Hf₄SnC₃ [P6₃/mmc, #194] | PBEsol | volume: 14.6 Å³ per atom
InF₃ [Cmcm, #63] | r2SCAN | volume: 17.9 Å³ per atom [experiment: InF3 (R-3c): volume 15.19 Å³/atom (diffraction)]
CaTiO₃ [P6₃/mmc, #194] | r2SCAN | volume: 11.8 Å³ per atom [experiment: CaTiO3 (Pnma): volume 11.17 Å³/atom (298 K, diffraction)]
RbHf2Sb3O12 [R-3c] | PBE0 | volume: 18.5 Å³ per atom
Ni₂Ir [Cmcm, #63] | PBEsol | volume: 11.6 Å³ per atom
CoBeSi2P4 [I-4] | r2SCAN | volume: 17.4 Å³ per atom
wurtz-stannite Cu₂CdSiS₄ | HSE06 | volume: 19.5 Å³ per atom [experiment: volume 19.24 Å³/atom (diffraction)]
Bi₇V₂₄AsO₇₂ [C2, #5] | r2SCAN | volume: 15.3 Å³ per atom
β-GaAlO₃ | r2SCAN | volume: 9.8 Å³ per atom
Ba₇RhTa₁₆O₄₈ [C2/m, #12] | r2SCANh | volume: 15.1 Å³ per atom
Rb₂NiAuO₄ [Amm2, #38] | r2SCAN | volume: 20.7 Å³ per atom
Ba₆Mg₂₃ [Fm3̄m, #225] | r2SCAN+rVV10 | volume: 30.0 Å³ per atom
CaF₂ [Fm3̄m, #225], spin-restricted | r2SCAN | volume: 13.4 Å³ per atom [experiment: CaF2 (Fm-3m): volume 13.58 Å³/atom (diffraction)]
Bi₂AlS₄Br [Pm, #6] | r2SCAN+D4 | volume: 28.7 Å³ per atom
MgV₂O₆ [P1̄, #2] | r2SCAN | volume: 11.2 Å³ per atom [experiment: MgV2O6 (C2/m): volume 11.28 Å³/atom (diffraction)]
CaCd₄Te₅ [P3m1, #156] | r2SCAN+rVV10 | volume: 36.3 Å³ per atom
Na₆Sr₁₈MgRu₅O₃₆ [P3̄, #147] | r2SCAN | volume: 14.0 Å³ per atom
YZr₂N₃ [P3̄m1, #164] | r2SCAN | volume: 12.8 Å³ per atom
HfZr2Se6 [P-3m1] | r2SCAN+rVV10 | volume: 25.5 Å³ per atom
Zn₃In₂Te₆ [C2, #5] | r2SCAN+rVV10 | volume: 31.5 Å³ per atom
RbSc₃S₄ [P6₃/mmc, #194] | r2SCAN+rVV10 | volume: 20.5 Å³ per atom
gamma-Co₂SiO₄ | HSE06 | volume: 9.6 Å³ per atom [experiment: Co2SiO4 (Pnma): volume 10.62 Å³/atom (diffraction)]
Lu₁₇Al₆TaO₃₆ [P1, #1] | r2SCAN | volume: 12.3 Å³ per atom
LaScSi₃ [Cmcm, #63] | r2SCAN+rVV10 | volume: 20.1 Å³ per atom